Simulation summary

GeO6Si2 (C2) by rigid-ion Morse (force field) -> average volume per atom 13.7 A^3/atom
C10H24P2O4 (C2/m), under an applied pressure of 2 GPa by r²SCAN+D3(BJ) -> average volume per atom 8.1 A^3/atom
Cu6GaSb (Pmm2), under an applied pressure of 5 GPa by DFT (r2SCAN) -> average volume per atom 12.8 A^3/atom
PbW3 (Pm-3n), +1.5% equibiaxial strain in (111) by DFT (LDA) -> average volume per atom 16.8 A^3/atom
Co2Fe2Ni (R3m) by SevenNet-l3i5 (machine-learned potential) -> average volume per atom 11.2 A^3/atom
La5As4P (R-3m) by SevenNet-l3i5 (machine-learned potential) -> average volume per atom 29.2 A^3/atom
GeMn2 (P6_3/mmc), ferromagnetic (11-20) planes stacked antiferromagnetically by optB88-vdW -> average volume per atom 12.9 A^3/atom
Fe3CoMnNi (P4mm), -0.8% biaxial strain in the (001) plane by MEAM (force field) -> average volume per atom 11.7 A^3/atom
Ba2CaAu (Pmmn) by DFT (r2SCAN) -> average volume per atom 44.9 A^3/atom
LaNiO2 (P4/mmm) by MACE-MPA-0 (machine-learned potential) -> average volume per atom 13.3 A^3/atom
SnTa3 (Pm-3n), under an applied pressure of 2 GPa by DFT (r2SCAN) -> average volume per atom 18.4 A^3/atom [observed: SnTa3 (Pm-3n) at ambient pressure: volume = 18.36 Å³/atom (diffraction)]
Bi5InTi3 (P6/mmm) by DFT (r2SCAN) -> average volume per atom 28.7 A^3/atom
N3OSTi4 (Cm), +0.8% equibiaxial strain in (001) by PET-OMat-S (machine-learned potential) -> average volume per atom 12.2 A^3/atom
Al2Ga3PSb4 (R3m) by DFT (PBEsol) -> average volume per atom 27.2 A^3/atom
NiPt5Sb (P4/mmm) by SOGGA11 -> average volume per atom 16.5 A^3/atom
HfSe10Zr (Amm2), -3.6% equibiaxial strain in (001) by PET-OMat-S+D3(BJ) (machine-learned potential) -> average volume per atom 23.8 A^3/atom
HfZr2S5Te (P1) by HSE06+D3 -> average volume per atom 24.9 A^3/atom
A15 Ti3Ir (Pm-3n), +2% uniaxial strain along [001] by r²SCAN+SOC -> average volume per atom 15.6 A^3/atom [observed: unstrained Ti3Ir (Pm-3n): volume = 15.64 Å³/atom (diffraction)]
AlH6Lu (R-3m), under an applied pressure of 8 GPa by rev-vdW-DF2 -> average volume per atom 7.3 A^3/atom
Nb5W4 (P-3m1) by DFT (r2SCAN) -> average volume per atom 16.9 A^3/atom
NbSSe5Ti2 (P3m1), +1% equibiaxial strain in (0001) by rev-vdW-DF2 -> average volume per atom 21.5 A^3/atom
Au4Ca5In (P4/mmm) by SevenNet-0 (machine-learned potential) -> average volume per atom 25.3 A^3/atom
FeTeCl7 (P1), at 8 GPa by r²SCAN+D3(BJ) -> average volume per atom 21.5 A^3/atom [observed: FeTeCl7 (P1) at ambient pressure: volume = 29.35 Å³/atom (diffraction)]
Pb3In2O6 (I4/mmm) by DFT (PBEsol) -> average volume per atom 15.9 A^3/atom
Ca3Cl2Cu2O4 (I4/mmm) by DFT (r2SCAN) -> average volume per atom 14.4 A^3/atom
Ca2Ga3LaPdPt2 (Amm2), under an applied pressure of 6 GPa by HSE12 -> average volume per atom 19.4 A^3/atom
O4Sr2Ta (I4/mmm), +3% axial strain in the [100] direction by DFT (PBEsol) -> average volume per atom 14.7 A^3/atom
Ge3Ru2 (R-3c), -0.5% equibiaxial strain in (10-10) by DFT (r2SCAN) -> average volume per atom 16.9 A^3/atom [observed: unstrained Ge3Ru2 (Pbcn): volume = 14.68 Å³/atom (diffraction)]
In3As2Sb (Immm) by DFT (LDA) -> average volume per atom 23.5 A^3/atom
NbV10W (P2/m) by PET-MAD-S 1.6 (machine-learned potential) -> average volume per atom 14.2 A^3/atom
Ge6S3Se4Sn (Cm) by DFT (PBEsol) -> average volume per atom 21.6 A^3/atom
V2PdLi (P4/mmm) by DFT (LDA) -> average volume per atom 12.5 A^3/atom